Relaxed structures from a DFT study of 2H-WSe2 (P63/mmc) with N on 1% of the Se sites (3.2×10²⁰ cm⁻³); bulk layered crystal, periodic array of neutral dopants, at the undoped r2SCAN+rVV10 lattice

They can include metastable forms, forms that only their symmetry keeps from distorting, and reference structures, such as a clean host or a free molecule. Many lattices were held, and may come from another functional.

A doped cell (1 N, 99 Se and 50 W atoms, net moment 0.7 μB), relaxed in r2SCAN+rVV10 on the undoped crystal's lattice:
150
Lattice="0 0 13.1509 16.5001 0 0 8.2501 14.2895 0" pbc="T T T"
Se 1.648 0.952 1.629
Se 4.949 0.954 1.625
Se 8.252 0.954 1.625
Se 11.552 0.952 1.629
Se 14.85 0.957 1.633
Se 3.3 3.809 1.625
Se 6.6 3.811 1.623
Se 9.9 3.809 1.625
Se 13.2 3.807 1.627
Se 16.5 3.807 1.627
Se 4.952 6.669 1.625
Se 8.249 6.669 1.625
Se 11.548 6.667 1.623
Se 14.85 6.666 1.622
Se 18.153 6.667 1.623
Se 6.6 9.529 1.629
Se 9.897 9.528 1.627
Se 13.198 9.528 1.622
Se 16.502 9.528 1.622
Se 19.803 9.528 1.627
Se 8.254 12.382 1.633
Se 11.547 12.386 1.627
Se 14.85 12.387 1.623
Se 18.153 12.386 1.627
Se 21.446 12.382 1.633
W 3.299 1.905 3.295
W 6.6 1.906 3.292
W 9.901 1.905 3.295
W 13.2 1.904 3.301
W 16.5 1.904 3.301
W 4.95 4.763 3.292
W 8.25 4.763 3.292
W 11.55 4.762 3.293
W 14.85 4.762 3.294
W 18.15 4.762 3.293
W 6.6 7.622 3.295
W 9.899 7.621 3.293
W 13.199 7.621 3.29
W 16.501 7.621 3.29
W 19.801 7.621 3.293
W 8.249 10.479 3.301
W 11.549 10.48 3.294
W 14.85 10.48 3.29
W 18.151 10.48 3.294
W 21.451 10.479 3.301
W 9.899 13.338 3.301
W 13.2 13.338 3.293
W 16.501 13.338 3.293
W 19.801 13.338 3.301
W 23.1 13.337 3.293
Se 14.85 0.947 4.968
Se 1.651 0.953 4.968
Se 4.951 0.953 4.962
Se 8.249 0.953 4.962
Se 11.55 0.953 4.968
Se 3.301 3.811 4.962
Se 6.6 3.811 4.961
Se 9.899 3.811 4.962
Se 13.2 3.811 4.964
Se 16.5 3.811 4.964
Se 4.95 6.667 4.962
Se 8.25 6.667 4.962
Se 11.55 6.668 4.96
Se 14.85 6.669 4.959
Se 18.15 6.668 4.96
Se 6.6 9.526 4.968
Se 9.9 9.526 4.964
Se 13.201 9.526 4.959
Se 16.5 9.526 4.959
Se 19.8 9.526 4.964
Se 8.245 12.387 4.968
Se 11.551 12.384 4.964
Se 14.85 12.384 4.96
Se 18.15 12.384 4.964
Se 21.455 12.387 4.968
Se 13.242 1.842 8.213
Se 16.458 1.842 8.213
Se 3.287 1.897 8.186
Se 6.6 1.905 8.187
Se 9.914 1.897 8.186
Se 11.554 4.75 8.18
Se 14.85 4.747 8.178
Se 18.146 4.75 8.18
Se 4.95 4.763 8.187
Se 8.25 4.763 8.187
Se 6.6 7.637 8.186
Se 9.89 7.631 8.18
Se 13.197 7.619 8.171
Se 16.503 7.619 8.171
Se 19.81 7.631 8.18
Se 8.217 10.547 8.213
Se 11.536 10.487 8.178
Se 14.85 10.483 8.171
Se 18.164 10.487 8.178
Se 21.483 10.547 8.213
Se 9.824 13.332 8.213
Se 13.187 13.34 8.18
Se 16.514 13.34 8.18
Se 19.876 13.332 8.213
N 23.1 13.337 8.947
W 11.548 6.667 9.841
W 14.85 6.664 9.838
W 18.152 6.667 9.841
W 13.196 9.529 9.838
W 16.504 9.529 9.838
W 14.85 12.387 9.841
W 14.85 0.813 9.91
W 1.644 0.949 9.867
W 11.556 0.949 9.867
W 4.944 0.953 9.852
W 8.257 0.953 9.852
W 3.297 3.805 9.852
W 6.6 3.811 9.854
W 9.903 3.805 9.852
W 13.206 3.801 9.851
W 16.495 3.801 9.851
W 4.954 6.674 9.852
W 8.247 6.674 9.852
W 6.6 9.534 9.867
W 9.895 9.536 9.851
W 19.806 9.536 9.851
W 11.539 12.384 9.851
W 18.161 12.384 9.851
W 8.129 12.454 9.91
W 21.571 12.454 9.91
Se 3.299 1.905 11.528
Se 6.6 1.903 11.519
Se 9.901 1.905 11.528
Se 13.212 1.902 11.528
Se 16.489 1.902 11.528
Se 4.948 4.765 11.519
Se 8.252 4.765 11.519
Se 11.554 4.763 11.513
Se 14.85 4.765 11.512
Se 18.147 4.763 11.513
Se 6.6 7.622 11.528
Se 9.902 7.624 11.513
Se 13.201 7.622 11.505
Se 16.499 7.622 11.505
Se 19.799 7.624 11.513
Se 8.253 10.49 11.528
Se 11.551 10.478 11.512
Se 14.85 10.478 11.505
Se 18.149 10.478 11.512
Se 21.447 10.49 11.528
Se 9.892 13.328 11.528
Se 13.198 13.334 11.513
Se 16.502 13.334 11.513
Se 19.808 13.328 11.528
Se 23.1 13.337 11.764
